Computed values

Formula	Symmetry	System	Method	Remark	Result	measured
WS2 with 10^20.65 tantalum dopant atoms per cubic centimetre, synthesized at 1100 °C with the anion share set to 0.8	-	-	HSE06 defect energies with mass action	in holes, at the solubility limit	log₁₀ of the upper limit on doping in cm⁻³ 20.75	-
alpha-TaO(PO4)	-	-	DFT (r2SCAN)	-	V/N 11.8 Å³/atom	TaO(PO4) (P21/c): volume 14.08 Å³/atom (diffraction)
Ba5Ag4Ge4	Immm, No. 71	-	DFT-PBE	-	ρ_calc 5.84 g/cm^3; energy relative to competing phases 19 meV per atom; cohesive energy 3.11 eV/atom; DOS(EF) 0.42 per eV per atom	-
Cu2B3N3I2	P321	-	r2SCAN+rVV10	-	V/N 17.1 Å³/atom	-
Mg2Pt	Pnma, No. 62	(101)-oriented surface	DFT (r2SCAN)	-	surface energy σ 1.04 J m⁻²	-
Si, doped with 10^19 cm⁻³ Ga, grown at 1000 °C	-	-	VASP (PBEsol with hybrid band edges)	-	log10 of the p-type carrier density in 1/cm³ 19.00; acceptor ionization energy 0.0431 eV; decimal logarithm of the compensation charge density in cm⁻³ 13.07; log₁₀(solubility/cm⁻³) 19.69; supersaturation (μ − μ_sat) -0.308 eV	-
K4GeSe4	P-43n, No. 218	-	hybrid DFT (HSE06)	-	calculated VBM–CBM gap 3.23 eV	K4GeSe4 (cubic): band gap 2.46 eV
CePtGa2	Cmcm	(010) surface	RPBE	on (010), nearest to Ga	RPBE activation energy for N2 dissociation from the gas phase 0.98 eV; RPBE activation energy for N2* dissociation 1.18 eV; RPBE transition-state energy for N2 dissociation 0.98 eV; RPBE dissociative adsorption energy of N2 (adjacent fragments) -0.03 eV	-
TbNi2As2	Pnma	-	DFT (r2SCAN)	4f moments left out	magnetic moment 0.00 μB/atom	-
HfO2: polar orthorhombic HfO2 with 2 H added, in charge state +2, structure 1676e0	-	-	DFT (r2SCAN)	-	energy relative to the starting structure -0.40 eV	-
Cs4IBr3	P4/mmm	-	an optimally tuned hybrid (PBE-based)	-	tuned amount of Fock exchange in the short range 48.4 %; ⟨r²⟩ − ⟨r⟩² of the Wannier function used for tuning 2.96 Å²	-
MoNi4	I4/m, No. 87	(121)-oriented surface, spin polarisation off	r2SCAN+rVV10	-	surface energy σ 2.84 J m⁻²	-
β-WB	-	(130)-oriented surface	DFT (r2SCAN)	-	surface energy σ 2.55 J m⁻²	-
Ti5Si2C4	P-3m1	no spin	DFT (r2SCAN)	-	E_form -0.74 eV/atom	-
−1%-strained AlAs with one Cd atom knocked off its site	-	-	PBEsol Born-Oppenheimer dynamics with relativistic knock-on kinematics	-	threshold electron energy Eth for atomic displacement 262 keV	-
Hg4SiO4	I41/a, No. 88	-	r2SCAN+rVV10	-	calculated VBM–CBM gap 1.63 eV	-
dilute solid solution of aluminum in copper held at 620 °C and +1.5 GPa	-	-	DFT-PBEsol	positive pressure is hydrostatic tension	solute–vacancy exchange barrier 0.603 eV; solute relaxation volume 2.55 Å3	-
zinc-blende CdTe	F-43m, No. 216	-	r2SCAN+rVV10	-	V/N 34.6 Å³/atom	volume 34.01 Å³/atom (diffraction)
Cs2ZrF6	P-3m1, No. 164	-	DFT (r2SCAN)	-	magnetic moment 0.00 μB/atom	-
LiBa2Pt2	Immm, No. 71	-	DFT-PBE	-	E_form -0.65 eV/atom	-
Sr2Mg2CuP3	P63/mmc	-	hybrid DFT (HSE06)	-	calculated minimum vertical gap between the valence and conduction bands 2.00 eV	-
layered Cs3Sb2I9	-	-	r2SCAN+rVV10	-	E_form -1.03 eV/atom	-
Ba2Br4·H2O	Pmm2, No. 25	-	DFT (r2SCAN)	-	r2SCAN high-frequency relative permittivity 3.15	-
RbGaH2	Cmcm, No. 63	-	DFT (r2SCAN)	-	ρ_calc 3.26 g/cm^3; energy relative to competing phases 8 meV per atom; cohesive energy 2.36 eV/atom	-
K6Zn2O5	P42/mnm, No. 136	-	DFT (r2SCAN)	-	V/N 19.9 Å³/atom	-
CoAl3O6	R-3, No. 148	-	DFT (r2SCAN)	-	ρ_calc 4.60 g/cm^3; energy relative to competing phases 25 meV per atom; cohesive energy 6.04 eV/atom	-
Si: the Si(001) surface with 1 As, 2 B and 1 H added, structure 93aa06	-	-	our DFT code (PBEsol)	-	energy relative to the starting structure -2.09 eV	-
BeGaPTe	P3m1, No. 156	-	hybrid DFT (HSE06)	-	calculated VBM–CBM gap 1.90 eV	-
BaCuN	P42/mmc, No. 131	-	DFT (r2SCAN)	-	ρ_calc 6.10 g/cm^3; energy relative to competing phases 99 meV per atom; cohesive energy 3.96 eV/atom; DOS(EF) 0.15 per eV per atom	-
MgAuGa	P-62m, No. 189	-	DFT (r2SCAN)	-	V/N 17.7 Å³/atom	volume 17.62 Å³/atom (296 K, diffraction)
SrYNi4	F-43m, No. 216	-	DFT (r2SCAN)	-	E_form -0.10 eV/atom	-
ordered W0.5Mo0.5C	Imm2, No. 44	-	DFT (r2SCAN)	-	ρ_calc 12.15 g/cm^3; energy relative to competing phases 1 meV per atom; cohesive energy 7.37 eV/atom; DOS(EF) 0.17 per eV per atom	-